Relaxed structures from a DFT study of interstitial Mg in GeO2 (P42/mnm)

They can include metastable forms, forms that only their symmetry keeps from distorting, and reference structures, such as a clean host or a free molecule. Many lattices were held, and may come from another functional.

A supercell with the defect (24 Ge, 1 Mg and 48 O atoms, charge +2), relaxed in r2SCAN:
73
Lattice="-8.8416 0 0 0 -8.8416 0 -4.4208 -4.4208 8.6625" pbc="T T T"
Ge -0.28 -8.841 0
O -3.012 -7.442 0
O -7.625 -7.292 0
O -5.751 -5.762 0
O -1.33 -5.772 0
Ge -4.388 -4.431 0
Ge -0.033 -4.411 0
O -7.513 -3.08 0
O -3.091 -3.07 0
O -5.638 -1.55 0
O -1.409 -1.4 0
Mg -6.631 0 0
Ge -4.142 -0.001 0
O -5.326 -8.06 1.352
O -7.937 -0.781 1.351
O -0.92 -7.984 1.474
Ge -2.207 -6.575 1.472
Ge -6.66 -6.495 1.468
O -3.541 -5.268 1.452
O -7.982 -5.205 1.465
O -5.281 -3.636 1.465
O -0.881 -3.574 1.452
Ge -6.602 -2.347 1.468
Ge -2.215 -2.266 1.472
O -3.502 -0.858 1.474
O -10.151 -10.221 2.876
O -5.771 -10.225 2.86
Ge -8.823 -8.836 2.88
Ge -4.44 -8.847 2.88
O -7.492 -7.458 2.861
O -3.113 -7.462 2.876
O -10.18 -5.775 2.907
O -5.738 -5.784 2.901
Ge -8.864 -4.41 2.918
Ge -4.399 -4.431 2.918
O -7.525 -3.058 2.901
O -3.083 -3.067 2.907
Ge -2.21 -11.041 4.33
O -7.954 -9.686 4.307
O -3.555 -9.687 4.318
O -9.709 -7.996 4.318
O -5.31 -7.998 4.307
Ge -6.631 -6.62 4.333
Ge -2.212 -6.642 4.33
O -7.975 -5.266 4.344
O -5.288 -3.575 4.344
Ge -6.632 -2.221 4.332
O -3.532 -5.265 4.356
O -9.73 -3.576 4.356
Ge -8.82 -8.852 5.745
Ge -4.443 -8.831 5.745
O -10.159 -10.205 5.762
O -5.76 -10.195 5.756
O -7.503 -7.488 5.756
O -3.104 -7.478 5.762
O -10.192 -5.805 5.802
O -5.73 -5.801 5.787
Ge -8.861 -4.426 5.782
Ge -4.402 -4.416 5.782
O -7.533 -3.041 5.787
O -3.072 -3.037 5.802
O -5.34 -12.404 7.189
Ge -6.628 -10.996 7.19
Ge -11.081 -10.916 7.195
O -7.961 -9.688 7.21
O -12.403 -9.626 7.198
O -9.702 -8.057 7.198
O -5.301 -7.995 7.21
Ge -11.024 -6.767 7.194
Ge -6.635 -6.687 7.191
O -7.923 -5.278 7.189
O -9.747 -12.481 7.311
O -12.358 -5.203 7.311

A supercell with the defect (64 Ge, 1 Mg and 128 O atoms, charge +2), relaxed in r2SCAN:
193
Lattice="-8.8416 -8.8416 0 8.8416 -8.8416 0 0 -8.8416 11.55" pbc="T T T"
O 1.221 -16.135 0
O -1.339 -14.617 0
O 3.08 -14.589 0
Ge -0.019 -13.232 0
Ge 4.433 -13.242 0
O -3.083 -11.908 0
O 1.343 -11.9 0
O 5.763 -11.917 0
O -5.642 -10.39 0
O -1.369 -10.187 0
O 3.072 -10.198 0
Mg -6.631 -8.842 0
Ge -4.135 -8.837 0
Ge 0.001 -8.835 0
Ge 4.419 -8.848 0
Ge 8.555 -8.846 0
O 1.348 -7.485 0
O 5.789 -7.497 0
O -3.022 -7.435 0
O -1.343 -5.766 0
O 3.077 -5.783 0
Ge 4.439 -4.451 0
Ge -0.013 -4.441 0
O 1.34 -3.094 0
O -1.399 -1.406 0
O -3.551 -14.122 1.448
O -0.871 -12.403 1.448
O 3.557 -12.407 1.449
Ge 2.206 -11.043 1.446
O 0.852 -9.696 1.442
O 5.288 -9.704 1.447
O -7.933 -9.628 1.351
O -5.329 -8.055 1.351
O -0.868 -7.979 1.447
O 3.568 -7.987 1.442
Ge 2.214 -6.64 1.446
O -3.555 -5.271 1.445
O 0.863 -5.276 1.449
O -0.867 -3.57 1.445
O -0.905 -16.826 1.473
Ge -2.232 -15.447 1.454
Ge 2.179 -15.33 1.468
O 0.853 -14.051 1.459
O -5.274 -12.473 1.459
Ge -6.601 -11.195 1.468
Ge -2.189 -11.078 1.454
Ge 6.603 -11.084 1.466
O -3.516 -9.699 1.474
Ge -2.182 -6.599 1.466
Ge 0.02 -17.681 2.891
O -3.077 -16.32 2.893
O 1.357 -16.31 2.859
O -1.345 -14.61 2.889
O 3.092 -14.618 2.896
Ge -4.407 -13.289 2.912
Ge 4.43 -13.251 2.894
Ge -0.015 -13.236 2.912
O -7.513 -11.907 2.896
O -3.076 -11.915 2.889
O 1.341 -11.896 2.893
O 5.773 -11.91 2.905
O -5.778 -10.214 2.859
O -1.344 -10.204 2.893
O 3.071 -10.192 2.888
O 7.523 -10.205 2.869
Ge -4.441 -8.843 2.891
Ge -0.001 -8.842 2.89
Ge 4.421 -8.841 2.89
O -3.103 -7.478 2.869
O 1.349 -7.49 2.888
O -1.353 -5.773 2.905
O 3.079 -5.787 2.893
Ge -0.01 -4.432 2.894
O 0.878 -18.531 4.32
O -0.851 -16.827 4.322
O 3.542 -16.835 4.319
Ge -2.204 -15.477 4.334
Ge 2.204 -15.472 4.343
O -3.553 -14.123 4.347
O 0.862 -14.116 4.33
O 5.28 -14.121 4.331
O -5.284 -12.408 4.33
O -0.868 -12.401 4.347
O 3.556 -12.405 4.329
O 7.981 -12.404 4.331
Ge -6.626 -11.052 4.343
Ge -2.218 -11.047 4.334
Ge 2.208 -11.046 4.331
Ge 6.644 -11.042 4.339
O -3.571 -9.697 4.322
O 0.862 -9.692 4.336
O 5.292 -9.697 4.327
O -0.872 -7.986 4.327
O 3.558 -7.991 4.336
Ge -2.224 -6.641 4.339
Ge 2.212 -6.637 4.331
O 0.864 -5.278 4.329
O 1.348 -20.747 5.774
O -1.347 -19.028 5.776
Ge -0.002 -17.679 5.778
O -3.074 -16.338 5.775
O 1.344 -16.329 5.774
O -5.769 -14.619 5.777
O -1.348 -14.624 5.777
O 3.072 -14.619 5.774
Ge -4.422 -13.258 5.782
Ge 0.001 -13.267 5.782
Ge 4.419 -13.258 5.768
O -3.074 -11.901 5.777
O 1.348 -11.905 5.777
O 5.768 -11.901 5.773
O -5.766 -10.195 5.774
O -1.347 -10.186 5.775
O 3.076 -10.195 5.776
Ge -4.42 -8.845 5.778
Ge -0.001 -8.837 5.773
Ge 4.422 -8.845 5.773
O -3.074 -7.496 5.775
O 1.344 -7.488 5.776
O -1.348 -5.782 5.773
Ge 0.001 -4.425 5.768
O -0.868 -21.243 7.203
Ge -2.218 -19.889 7.216
Ge 2.208 -19.887 7.22
O -3.571 -18.539 7.228
O 0.862 -18.533 7.214
O -5.3 -16.835 7.231
O -0.872 -16.828 7.223
O 3.558 -16.833 7.214
Ge -6.637 -15.472 7.208
Ge -2.224 -15.483 7.212
Ge 2.212 -15.479 7.22
Ge 6.638 -15.477 7.216
O -7.979 -14.116 7.22
O -3.561 -14.12 7.22
O 0.864 -14.12 7.221
O 5.288 -14.123 7.203
O -5.286 -12.404 7.221
O -0.86 -12.404 7.219
O 3.558 -12.409 7.22
Ge 2.216 -11.052 7.208
Ge -2.197 -11.041 7.212
O -3.55 -9.697 7.223
O 0.878 -9.69 7.231
O -0.85 -7.986 7.228
Ge -0.015 -22.077 8.638
O -1.353 -14.615 8.645
Ge 4.434 -13.289 8.638
O -3.069 -11.909 8.645
O -3.076 -20.756 8.661
O 1.341 -20.737 8.658
O -1.344 -19.046 8.657
O 3.071 -19.034 8.663
Ge -4.441 -17.685 8.66
Ge -0.001 -17.684 8.66
Ge 4.421 -17.683 8.66
O -7.485 -16.31 8.691
O -3.103 -16.32 8.682
O 1.349 -16.332 8.663
O 5.764 -16.32 8.657
O -5.75 -14.617 8.655
O 3.079 -14.629 8.658
O 7.496 -14.61 8.661
Ge -4.412 -13.25 8.657
Ge -0.01 -13.274 8.657
O 1.328 -11.907 8.655
O -1.319 -10.205 8.682
O 3.063 -10.215 8.691
Ge 0.02 -8.839 8.66
O 0.853 -22.893 10.091
O -0.871 -21.245 10.102
O 3.557 -21.248 10.101
Ge -2.189 -19.919 10.097
Ge 2.207 -19.885 10.104
O -3.516 -18.541 10.077
O 0.852 -18.538 10.108
O 5.288 -18.545 10.103
O -0.868 -16.821 10.103
O 3.568 -16.828 10.108
O 7.936 -16.825 10.077
Ge 2.214 -15.481 10.104
Ge -2.182 -15.441 10.084
Ge 6.609 -15.447 10.097
Ge -6.663 -15.33 10.082
O -3.555 -14.113 10.106
O 0.863 -14.118 10.101
O 5.291 -14.122 10.102
O 3.567 -12.474 10.091
O -0.867 -12.412 10.106
Ge 2.241 -11.195 10.082
Ge -2.239 -11.084 10.084
O -5.33 -16.897 10.2
O 0.908 -9.628 10.2

A supercell with the defect (24 Ge, 1 Mg and 48 O atoms, charge +2), relaxed in HSE06:
73
Lattice="-8.834 0 0 0 -8.834 0 -4.417 -4.417 8.6365" pbc="T T T"
Ge -4.138 -8.831 0
O -3.007 -7.436 0
O -7.614 -7.285 0
O -5.748 -5.757 0
O -1.333 -5.765 0
Ge -4.384 -4.427 0
Ge -0.035 -4.406 0.001
O -7.505 -3.077 0
O -3.086 -3.068 0
O -5.639 -1.548 0
O -1.411 -1.397 0
Mg -6.626 0 0
Ge -0.281 -0.003 0.001
O -5.317 -8.051 1.347
O -7.936 -0.781 1.347
O -3.54 -5.263 1.449
O -0.879 -3.57 1.449
O -0.916 -7.976 1.468
Ge -2.205 -6.569 1.469
Ge -6.657 -6.487 1.463
O -7.978 -5.201 1.46
O -5.274 -3.633 1.46
Ge -6.596 -2.346 1.463
Ge -2.213 -2.265 1.469
O -3.503 -0.857 1.467
O -10.146 -10.212 2.868
O -5.769 -10.216 2.851
Ge -8.816 -8.828 2.871
Ge -4.437 -8.839 2.871
O -7.483 -7.451 2.851
O -3.107 -7.455 2.868
O -10.174 -5.769 2.899
O -5.737 -5.778 2.892
Ge -8.857 -4.406 2.91
Ge -4.396 -4.428 2.91
O -7.516 -3.055 2.892
O -3.078 -3.065 2.899
Ge -2.209 -11.032 4.318
O -7.95 -9.678 4.293
O -3.555 -9.679 4.305
O -9.698 -7.989 4.305
O -5.303 -7.99 4.293
Ge -6.626 -6.614 4.319
Ge -2.21 -6.636 4.318
O -7.971 -5.262 4.332
O -3.533 -5.26 4.344
O -9.719 -3.573 4.344
O -5.281 -3.571 4.332
Ge -6.627 -2.219 4.319
O -10.154 -10.195 5.746
O -5.758 -10.186 5.738
Ge -8.813 -8.845 5.727
Ge -4.44 -8.823 5.727
O -7.495 -7.482 5.738
O -3.099 -7.472 5.746
O -10.186 -5.799 5.786
O -5.729 -5.795 5.769
Ge -8.854 -4.423 5.766
Ge -4.399 -4.411 5.766
O -7.523 -3.039 5.769
O -3.066 -3.034 5.786
O -5.333 -12.393 7.17
Ge -6.623 -10.986 7.168
Ge -11.074 -10.904 7.174
O -7.957 -9.68 7.188
O -12.396 -9.618 7.177
O -9.692 -8.05 7.177
O -5.296 -7.987 7.189
Ge -11.013 -6.763 7.174
Ge -6.63 -6.682 7.169
O -7.92 -5.274 7.169
O -9.734 -12.469 7.29
O -12.353 -5.199 7.29

A supercell with the defect (24 Ge, 1 Mg and 48 O atoms, charge +2), relaxed in PBEsol:
73
Lattice="-8.8986 0 0 0 -8.8986 0 -4.4493 -4.4493 8.7285" pbc="T T T"
Ge -0.286 -8.893 0
O -3.031 -7.487 0
O -7.681 -7.337 0
O -5.787 -5.802 0
O -1.34 -5.813 0
Ge -4.418 -4.456 0
Ge -0.033 -4.442 0
O -7.563 -3.096 0.001
O -3.112 -3.085 0
O -5.669 -1.561 0
O -1.42 -1.411 0
Mg -6.675 0 0
Ge -4.165 -0.005 0
O -5.362 -8.112 1.361
O -7.987 -0.785 1.361
O -0.928 -8.038 1.488
Ge -2.223 -6.616 1.484
Ge -6.701 -6.538 1.479
O -3.565 -5.297 1.464
O -8.033 -5.236 1.476
O -5.317 -3.661 1.476
O -0.886 -3.601 1.463
Ge -6.648 -2.36 1.479
Ge -2.228 -2.282 1.484
O -3.524 -0.861 1.488
O -10.215 -10.292 2.898
O -5.811 -10.293 2.883
Ge -8.878 -8.894 2.902
Ge -4.472 -8.902 2.902
O -7.539 -7.504 2.883
O -3.135 -7.504 2.898
O -10.246 -5.815 2.93
O -5.774 -5.823 2.924
Ge -4.428 -4.459 2.941
Ge -8.921 -4.439 2.941
O -7.575 -3.074 2.924
O -3.104 -3.084 2.93
O -8.005 -9.746 4.341
O -9.771 -8.051 4.35
O -5.346 -8.052 4.34
Ge -2.225 -11.111 4.363
O -3.579 -9.747 4.35
Ge -6.674 -6.662 4.366
Ge -2.226 -6.686 4.363
O -8.028 -5.297 4.379
O -3.555 -5.295 4.389
O -9.794 -3.602 4.389
O -5.321 -3.601 4.379
Ge -6.675 -2.236 4.366
O -10.224 -10.273 5.805
O -5.797 -10.264 5.8
Ge -8.878 -8.908 5.788
Ge -4.472 -8.888 5.788
O -7.553 -7.532 5.8
O -3.126 -7.524 5.805
O -10.26 -5.844 5.846
O -5.765 -5.843 5.831
Ge -8.922 -4.453 5.827
Ge -4.428 -4.445 5.828
O -7.584 -3.055 5.831
O -3.09 -3.054 5.847
O -5.377 -12.487 7.241
Ge -6.673 -11.065 7.245
Ge -11.151 -10.987 7.25
Ge -11.098 -6.809 7.25
Ge -6.677 -6.732 7.245
O -7.972 -5.31 7.241
O -12.483 -9.686 7.253
O -8.014 -9.746 7.266
O -9.767 -8.111 7.253
O -5.336 -8.051 7.266
O -9.812 -12.562 7.368
O -12.437 -5.235 7.368
